Computed values

crystal	space group	theory	remark	result	lab value
LiCrVF₆	P312	r²SCAN	-	largest local moment 2.60 Bohr magnetons; magnetization 0.73 T; energy gain of the FM state over the most stable alternative spin configuration 13 meV per magnetic atom	-
Cs₂MnPdCl₆	R3̄m	r2SCAN+U+rVV10	-	largest local moment 4.40 Bohr magnetons; magnetization 0.00 T; energy gain of the FM state over the most stable alternative spin configuration -96 meV per magnetic atom	-
CsNiAuF6	I-4m2	r2SCAN+U	-	largest local moment 1.64 Bohr magnetons; magnetization 0.00 T; energy gain of the FM state over the most stable alternative spin configuration -25.5 meV per magnetic atom	-
alpha-MnTe	P63/mmc	r2SCAN+rVV10	-	largest local moment 4.35 Bohr magnetons; magnetization 0.00 T; energy gain of the FM state over the most stable alternative spin configuration -163.3 meV per magnetic atom	ordered moment = 5 μB (NiAs type, for Mn)
MnSe	P4/nmm	r2SCAN+rVV10	-	largest local moment 4.09 Bohr magnetons; magnetization 0.00 T; energy gain of the FM state over the most stable alternative spin configuration -348 meV per magnetic atom	-
RbFe₂F₆	Fd3̄m	r2SCAN+rVV10	-	largest local moment 3.75 Bohr magnetons; magnetization 0.00 T; absolute DOS spin polarization at E_F 0.0 %	-
CuCrO₄	C2/c	r2SCAN+U	-	largest local moment 0.61 Bohr magnetons; magnetization 0.00 T; energy gain of the FM state over the most stable alternative spin configuration -1 meV per magnetic atom	-
Li₃Fe₅S₈	P4̄	r²SCAN	-	largest local moment 3.45 Bohr magnetons; magnetization 0.11 T; energy gain of the FM state over the most stable alternative spin configuration -341 meV per magnetic atom	-
CoF₃	I4/m	r2SCAN+U	-	largest local moment 3.10 Bohr magnetons; magnetization 0.00 T; energy gain of the FM state over the most stable alternative spin configuration -164.3 meV per magnetic atom	CoF3 (R-3c): ordered moment = 4.4 μB (for Co, 4.2 K)
MnSnF4	I41md	r2SCAN+U+rVV10	-	largest local moment 4.25 Bohr magnetons; magnetization 0.00 T; energy gain of the FM state over the most stable alternative spin configuration -12.3 meV per magnetic atom	-
FeIBrF	P4₂mc	r2SCAN+rVV10	-	largest local moment 3.67 Bohr magnetons; magnetization 0.00 T; energy gain of the FM state over the most stable alternative spin configuration -49 meV per magnetic atom	-
Na2MnCl4	Pbam	r²SCAN	-	largest local moment 4.43 Bohr magnetons; magnetization 0.00 T; energy gain of the FM state over the most stable alternative spin configuration -2 meV per magnetic atom	-
Ba₂Cu₂US₅	C2/m	r²SCAN	-	largest local moment 1.93 Bohr magnetons; magnetization 0.10 T; energy gain of the FM state over the most stable alternative spin configuration 13 meV per magnetic atom	-
LiEuSb	Pnma	r²SCAN	-	largest local moment 6.90 Bohr magnetons; magnetization 1.04 T; absolute DOS spin polarization at E_F 100 %; energy gain of the FM state over the most stable alternative spin configuration 11 meV per magnetic atom	-
Sc₂MgMn₃P₃	Amm2	r²SCAN	-	largest local moment 3.41 Bohr magnetons; magnetization 0.81 T; absolute DOS spin polarization at E_F 52 %; energy gain of the FM state over the most stable alternative spin configuration 9 meV per magnetic atom	-
NH₄FeF₄	I4̄c2	r²SCAN	-	largest local moment 3.96 Bohr magnetons; magnetization 0.00 T; energy gain of the FM state over the most stable alternative spin configuration -131 meV per magnetic atom	-
HoCo₃B₂	P6/mmm	r²SCAN	4f moments left out	largest local moment 0.60 Bohr magnetons; magnetization 0.00 T; absolute DOS spin polarization at E_F 0.0 %; energy gain of the FM state over the most stable alternative spin configuration -15 meV per magnetic atom	saturation moment per atom = 1.627 μB (magnetization at 4.2 K up to 7 T); HoCo3B2 (phase not stated): ordered moment = 5.08 μB (for Ho, 4.5 K, neutron diffraction)
ReO(PO4)	C2/c	r²SCAN	-	largest local moment 0.76 Bohr magnetons; magnetization 0.00 T; energy gain of the FM state over the most stable alternative spin configuration -39 meV per magnetic atom	-
BaGdMnAsTe2	Cmcm	r²SCAN	-	largest local moment 7.01 Bohr magnetons; magnetization 0.00 T; energy gain of the FM state over the most stable alternative spin configuration -43 meV per magnetic atom	-
CsCuCl₃	R3̄	r2SCAN+rVV10	-	largest local moment 0.54 Bohr magnetons; magnetization 0.00 T; energy gain of the FM state over the most stable alternative spin configuration -8 meV per magnetic atom	CsCuCl3 (phase not stated): ordered moment = 0.58 μB (for Cu, 4.2 K, neutron diffraction)
Na₂Mn₃F₁₂	R3̄	r2SCAN+U	the magnetic order is undecided	largest local moment 4.11 Bohr magnetons; magnetization 0.60 T; energy gain of the FM state over the most stable alternative spin configuration 0.0 meV per magnetic atom	-
Li6MnSb3	I-4m2	PBE	-	largest local moment 3.92 Bohr magnetons; magnetization 0.23 T; absolute DOS spin polarization at E_F 87 %; energy gain of the FM state over the most stable alternative spin configuration 9 meV per magnetic atom	-
Gd₂YbTlN	P4/mmm	r²SCAN	-	largest local moment 7.00 Bohr magnetons; magnetization 0.00 T; absolute DOS spin polarization at E_F 0.0 %; energy gain of the FM state over the most stable alternative spin configuration -20 meV per magnetic atom	-
KV₂F₆	Ima2	r2SCAN+rVV10	-	largest local moment 1.94 Bohr magnetons; magnetization 0.42 T; absolute DOS spin polarization at E_F 100 %; energy gain of the FM state over the most stable alternative spin configuration 27 meV per magnetic atom	-
MnPt2Cu	P4/mmm	r²SCAN	-	largest local moment 3.99 Bohr magnetons; magnetization 0.00 T; absolute DOS spin polarization at E_F 0.0 %; energy gain of the FM state over the most stable alternative spin configuration -186 meV per magnetic atom	-
CoB2O4	I-4	r2SCAN+U	-	largest local moment 2.55 Bohr magnetons; magnetization 0.00 T; energy gain of the FM state over the most stable alternative spin configuration -3 meV per magnetic atom	-
CsTiF₄	Cmcm	r²SCAN	-	largest local moment 0.68 Bohr magnetons; magnetization 0.00 T; energy gain of the FM state over the most stable alternative spin configuration -28 meV per magnetic atom	-
Li2MnGeO4	Pmn21	r²SCAN	-	largest local moment 4.01 Bohr magnetons; magnetization 0.00 T; energy gain of the FM state over the most stable alternative spin configuration -7 meV per magnetic atom	-
Ni2MnO4	Cmmm	r2SCAN+U	-	largest local moment 2.67 Bohr magnetons; magnetization 0.49 T; energy gain of the FM state over the most stable alternative spin configuration -73.2 meV per magnetic atom	-
NiMn₂O₄	Fdd2	r²SCAN	-	largest local moment 3.21 Bohr magnetons; magnetization 0.00 T	NiMn2O4 (phase not stated): saturation moment per atom = 0.05 μB (4.2 K, cation distribution parameter y = 0.74)
KOsMoBr₆	P3m1	r²SCAN	-	largest local moment 1.99 Bohr magnetons; magnetization 0.00 T; energy gain of the FM state over the most stable alternative spin configuration -101 meV per magnetic atom	-
MgCoMnF₆	P4₂nm	r2SCAN+U	-	largest local moment 4.25 Bohr magnetons; magnetization 0.00 T; energy gain of the FM state over the most stable alternative spin configuration -9 meV per magnetic atom	-